Calculations on orthorhombic perovskite MgTiO3 (Pnma) with r2SCAN+SOC yield a volume per atom of 10 Å³ per atom. As measured, MgTiO3 (R-3) has a volume of 10.25 Å³/atom (diffraction).